crystal, space group, system, method, remark, result, experiment
anti-K2NiF4-type Ca4Bi2O, -, strained +2.25% in shear between [001] and [110], GGA-PBEsol, -, lowest optical phonon frequency at Γ (imaginary shown as negative) 59.59 cm^-1, -
K2NaBr3, Immm, -, PET-OMat-S (machine-learned potential), -, "G_VRH 8.03 GPa; E_VRH 20.32 GPa; frequency of the highest optical mode at Γ in the computed cell 129.8 cm^-1; Poisson's ratio (Hill) 0.266; longitudinal sound velocity vl (polycrystalline) 3.027 km/s; speed of sound (shear waves, polycrystal) 1.709 km/s", -
Al1 C1 Ti2, "R3m, rhombohedral", -, optB86b-vdW, -, computed band gap 0.00 eV, "Al1 C1 Ti2 (MAX phase): band gap 0 eV (metallic, no gap)"
Cd1 Li2 Se1 Si1 Te3, "Cm, monoclinic", -, r2SCAN meta-GGA, doubtful, electron effective mass m* 0.26 m0, -
Au1 In3 Ni2, "Cmmm, orthorhombic", -, r2SCAN+rVV10, -, cell volume per atom 18.4 Å³/atom, -
As1 Au2 O8 P1, "C2, monoclinic", uniaxially strained by +1.2% along [010], SCAN+rVV10, doubtful: it relaxed to a cell whose proportions differ from the given one's by over 8%, cell volume per atom 14.1 Å³/atom, -
Ge1 Li1 O5 Ta1, "C2/c, monoclinic", -, r2SCAN meta-GGA, -, crystallographic density Dx 5.880 g/cc; avg. NN distance rNN 1.830 Å; a-axis lattice constant 6.315 Å; lattice parameter b 9.075 Å; c lattice constant 7.353 Å; β angle of the conventional unit cell 114.1 deg, "a = 7.589, b = 8.13, c = 7.509 Å (diffraction structure determination, on the paper's own axes)"
ilmenite-type ZnSnO3, R-3, +2.4% uniaxial strain along [0001], GGA-PBEsol, -, lowest optical phonon frequency at Γ (imaginary shown as negative) 107.6 cm^-1, -